crystal	symmetry	system	method	remark	result	experiment
tetragonal ruthenium aluminide	P4/mmm	Ga(Al), 6.25% Ga-doped, under +3% (001) epitaxial strain	DFT-PBEsol	-	density of states within about 0.4 eV of the Fermi level 0.756 states/eV per atom	-
monoclinic AuTeI (001) surface	P2₁/c	14.3 Å thin film	DFT-PBE	-	electron affinity 4.77 eV	-
Ba2YNbO6	Fm-3m	(110) surface, 9.0 Å film	DFT-PBE	-	electron affinity 2.99 eV	-
tetragonal Ni₄Fe₃Pt	I4/mmm	-	MACE-MPA-0 (machine-learned potential)	-	shear modulus (Hill average) 96.42 GPa; Young's modulus (Hill average) 250.3 GPa; highest zone-centre vibration of the computed cell 284.1 cm⁻¹; energy of mixing from NiFe and NiPt in the P4/mmm structure -40.41 meV/atom; Poisson's ratio (Hill average) 0.298; longitudinal speed of sound in a polycrystal 5.694 km/s	-
tetragonal HfZr₂N₃	I4/mmm	-	DFT-PBE	-	energy of formation -1.75 eV/atom	-
monoclinic ordered InP₀.₅As₀.₂₅Sb₀.₂₅	Pm	-	DFT-PBEsol	-	volume 28.3 Å³/atom	-
FePtNi2	Imma	(110) surface, 4.2 Å film	EAM (force field)	-	surface energy 2.17 J/m2	-
orthorhombic TiCrH	Amm2	-	DFT-PBE	-	density of states within about 0.2 eV of the Fermi level 0.766 states/eV per atom; mean Fermi velocity 3.478 10⁵ m/s	-
rhombohedral Al₂CS (11-20) surface	R3m	6.9 Å thin film	PET-MAD-S 1.6 (machine-learned potential)	-	surface energy 1.30 J/m2	-
trigonal AlBNP	P3m1	Hᵢ×, simulation box of 36 atoms	mBJ	doubtful: the moment doesn't fit the electron count, so bands are partly filled on this k-mesh	net spin moment of the cell 0.556 μB; largest spin moment on one atom 0.037 μB	-
rhombohedral ordered Ge₀.₉Sn₀.₁	R3m	V(Ge)× (site 4 of 9), simulation box of 30 atoms	DFT-PBE	-	density of states within about 0.4 eV of the Fermi level 0.235 states/eV per atom	-
γ-TiCu	P4/nmm	-	DFT-PBEsol	-	volume 13.8 Å³/atom	volume 14.22 Å³/atom (diffraction)
orthorhombic ordered Mo₀.₇₅W₀.₂₅Si₂ (010) surface	Immm	3.9 Å thin film	DFT-PBE	-	density of states within about 0.2 eV of the Fermi level 1.067 states/eV per atom	-
Mg2Pb	Fm-3m	(111) surface, 4.0 Å film	DFT-PBE	-	work function 3.60 eV	-
β-germanium nitride	-	V(Ge)×, simulation box of 28 atoms	DFT-PBE	-	net spin moment of the cell 4 μB; largest spin moment on one atom 0.863 μB	-
hexagonal ordered Hf₀.₅Zr₀.₅N	P-6m2	C(N), C doping level: 25%	DFT-r2SCAN	-	lattice constant a 3.184 Å; lattice constant c 5.487 Å; mean distance from the doped site to its 6 nearest neighbours 2.277 Å; change in volume per atom 2.132 %	-